Al₆PAs₂Sb₃ (P3m1) (biaxial ε_∥ = -1.5%, (0001) plane) was studied in DFT-r2SCAN, where its E_strain equals 5.463 meV/atom and its average in-plane stress (tensile positive) equals -2.321 GPa.
Within PBEsol+D3(BJ), magnesium telluride (MgTe) (R3m) is found to have a mean atomic volume of 32.8 A^3/atom. When MgTe (P63mc) is measured, the volume is 33.00 Å³/atom (diffraction).
Mg₂In₂S₂Se₃ (P-3m1) was studied in rVV10 (remark: without LO-TO splitting), where its highest-frequency Γ mode without LO–TO splitting equals 362 cm^-1.
GdSnC (P4/nmm) (on the lattice of GdSnO) was studied in DFT-PBEsol (remark: doubtful), where its spin polarization near the Fermi level equals 6.69 %.
BaAuSi₃ (I4mm) was studied in r2SCAN+SOC, where its N(E) within ~0.2 eV of E_F equals 0.226 states/eV per atom.
MgCd₂HgTe₄ (P-42m) (at 3 gigapascals) was studied in r2SCAN+D3(BJ), where its calculated min. direct gap equals 1.300 eV.
Within SevenNet-0+D3(BJ) (machine-learned potential), Zn₄S₂SeTe (Amm2) is found to have a K_0 of 64 GPa.
Within DFT-r2SCAN, Cu₃AlNi₂ (P3m1) is found to have a calculated E_gap of 0.00 eV.
Within DFT-PBEsol, Cu2YGaS4 (I-4) (on the lattice of Cu2InGaS4) is found to have a calculated E_gap of 1.41 eV.
Within rVV10, TlCdFCl₂ (P2₁/m) is found to have an electron effective mass m* of 0.66 m_e.
Within PET-MAD-S 1.6 (machine-learned potential), Sc₃YAlN₅ (I4mm) (remark: without LO-TO splitting) is found to have a highest-frequency Γ mode without LO–TO splitting of 801 cm^-1.
Gd₂Co₅IrPt₄ (Immm) was studied in DFT-PBEsol, where its mean atomic volume equals 15.6 A^3/atom.
KCaBiI₆ (P312) (biaxial ε_∥ = -0.8%, (0001) plane) was studied in DFT-r2SCAN, where its calculated min. direct gap equals 3.247 eV.
Within DFT-r2SCAN, V4Rh4Zn3In (I4mm) is found to have a formation energy per atom of -0.36 eV/atom.
Within DFT-PBEsol, Ta₄Mn (I4/m) (remark: without LO-TO splitting) is found to have a highest-frequency Γ mode without LO–TO splitting of 229 cm^-1.
KClF (I4/mmm) was studied in r2SCAN+D4, where its mean atomic volume equals 21.6 A^3/atom.
MgTa2O5 (Cmcm) was studied in DFT-PBEsol, where its calculated E_gap equals 0.00 eV.
potassium tellurate(VI) (K₂TeO₄) (I4/mmm) was studied in MS2 (remark: doubtful: it includes the strain energy of another functional's geometry), where its formation energy per atom equals -1.58 eV/atom.
TiTaMo6 (Amm2) was studied in DFT-r2SCAN, where its mean atomic volume equals 15.8 A^3/atom.
Within r2SCAN+rVV10, AuRhO2 (P63/mmc) is found to have an electron effective mass m* of 0.55 m_e.
Within DFT-r2SCAN, Li₂PbSnCl₆ (R3) (remark: without LO-TO splitting) is found to have a highest-frequency Γ mode without LO–TO splitting of 281 cm^-1.
Within DFT-HSE06, B₂CSe (I-42d) (cell parameters taken from B₂CS) is found to have a calculated min. direct gap of 1.500 eV.
Cd3Zn2Se2Te3 (R3m) was studied in DFT-HSE06, where its calculated min. direct gap equals 1.207 eV.
Within PET-MAD-S 1.6 (machine-learned potential), SrB₂PtO₆ (R-3) (at 6 gigapascals) is found to have a mean atomic volume of 11.0 A^3/atom.